DFT results

With DFT (LDA), we obtain for β-MnNi (shear strain of +4.5% between the [001] and [110] directions) a density of states within about 0.2 eV of the Fermi energy of 1.104 states/eV per atom, a near-E_F spin polarization of -31.52 %, a maximum local spin moment of 3.196 μB, a ΔE vs. the undeformed cell of 8.729 meV/atom and a shear component of the stress tensor of 5.369 GPa. Calculations on VMgAsO6 (Cm) (ε_[001] = +0.75%, uniaxial) with DFT-PBEsol (remark: doubtful) yield a harmonic mean of the directional hole effective masses of 5.160 m_e. With SevenNet-l3i5 (machine-learned potential), we obtain for wurtzite AlN (P63mc) (-2.4% biaxial strain in the (0001) plane, other dimensions held) a lowest zone-centre optic mode frequency (negative when imaginary) of 229.2 cm-1. With r2SCANh, we obtain for TaVO4 (Cmc21) (remark: not the ground state) a magnetization M of 0.3 μB/atom. Calculations on FeNa3O4 (Pmn21) ((001) in-plane biaxial strain of +0.8%) with LDA+U yield a magnetization M of 0.4 μB/atom. Calculations on ordered ZnS0.8Te0.2 (I-4m2) ((001) in-plane biaxial strain of -4.5%) with DFT (LDA) yield a calculated electronic band gap of 0.6 eV. When TiO2 (phase not stated) is measured, the formation enthalpy is -939.7 kJ/mol (298.15 K). Calculations on TiO2 (P42/nmc) with DFT-PBEsol yield a formation energy from the elements of -3.0 eV/atom. Calculations on Al2Cu (P-3m1) (+1.5% uniaxial strain along [1-100]) with DFT-r2SCAN (remark: without LO-TO splitting) yield a highest optical phonon frequency at Γ of 356 cm-1. Calculations on Pb2Pd3S2 (R-3m) (uniaxial ε_[11-20] = +2%, ε_⊥ = 0) with DFT-PBE yield a ΔE vs. the undeformed cell of 1.891 meV/atom and a σ_uniaxial (tensile > 0) of 1.373 GPa. With PET-MAD-S 1.6 (machine-learned potential), we obtain for ordered Sc0.5In0.5N (P4/mmm) a modulus of rigidity (Hill average) of 125.2 GPa, an E_Hill of 309.4 GPa, an elastic constant C11 of 390.5 GPa, an elastic constant C12 of 75.39 GPa, an elastic constant C13 of 124.8 GPa and an elastic constant C33 of 324.7 GPa. Calculations on VMgPI (P4/mmm) with PET-OMat-S (machine-learned potential) yield an atomic volume of 21 A^3/atom. With SCAN, we obtain for K2WAuF6 (Fm-3m) (remark: doubtful: it includes the strain energy of another functional's geometry) a formation energy from the elements of -2.1 eV/atom. Calculations on Ni3CoSi8 (Cmmm) (uniaxial ε_[010] = +1.6%, ε_⊥ = 0) with DFT-PBE yield a density of states within about 0.4 eV of the Fermi energy of 0.207 states/eV per atom. Measurements on NiAl (Pm-3m) find a shear modulus of 76 GPa, a Young's modulus of 195 GPa (single crystal, scanning acoustic microscopy and depth-sensing indentation), a C11 of 211.5 GPa (B2) and a C12 of 143 GPa (B2, single crystal, 298 K). Calculations on B2 NiAl (Pm-3m) with DFT-PBE yield a density of states within about 0.2 eV of the Fermi energy of 0.425 states/eV per atom, a Fermi velocity averaged over the Fermi surface of 7.258 10⁵ m/s, a modulus of rigidity (Hill average) of 71.68 GPa, an E_Hill of 186.9 GPa, an elastic constant C11 of 204.4 GPa and an elastic constant C12 of 136.1 GPa. Calculations on TaRbCs2O8 (I-42m) ((001) in-plane biaxial strain of +1%) with DFT (LDA) yield an atomic volume of 17 A^3/atom. Calculations on Mo2WZrN4 (P2/m) with DFT-r2SCAN yield a density of states within about 0.2 eV of the Fermi energy of 0.445 states/eV per atom. Calculations on PdSi (Pm-3m) with PET-OMAD-S (machine-learned potential) yield a modulus of rigidity (Hill average) of 17.68 GPa, an E_Hill of 51.21 GPa, an E − E(P213) of 136.7 meV/atom, a VRH Poisson's ratio of 0.448, a longitudinal wave speed c_L in a polycrystal of 4.834 km/s and a polycrystalline shear wave velocity of 1.482 km/s. Calculations on a nanosheet of ordered NbS1.5Se0.5 with PET-MAD-S 1.6 (machine-learned potential) yield a formation energy from the elements of -1.1 eV/atom. Calculations on CrRb2F6 (Fm-3m) ((001) in-plane biaxial strain of +3%) with revTPSS yield a calculated electronic band gap of 0.0 eV. With HSE06@PBE, we obtain for AlB2N3 (Cmcm) a calculated direct band gap of 4.113 eV. With DFT-PBE, we obtain for pyrochlore Pb2Ta2O7 (Fd-3m) (at 6 GPa) a calculated electronic band gap of 1.6 eV. With DFT-PBE, we obtain for TaHfSe4 (P2/m) ((100) in-plane biaxial strain of +2.4%) a density of states within about 0.2 eV of the Fermi energy of 0.382 states/eV per atom. Experiment gives unstrained LaGaO3 (orthorhombic perovskite, Pnma) a band gap of 4.4 eV. With r2SCAN+D4, we obtain for LaGaO3 (Imma) (-0.75% biaxial strain in the (010) plane) a calculated electronic band gap of 4.3 eV. With DFT-r2SCAN, we obtain for a sheet of CsF an electron affinity of 0.3 eV.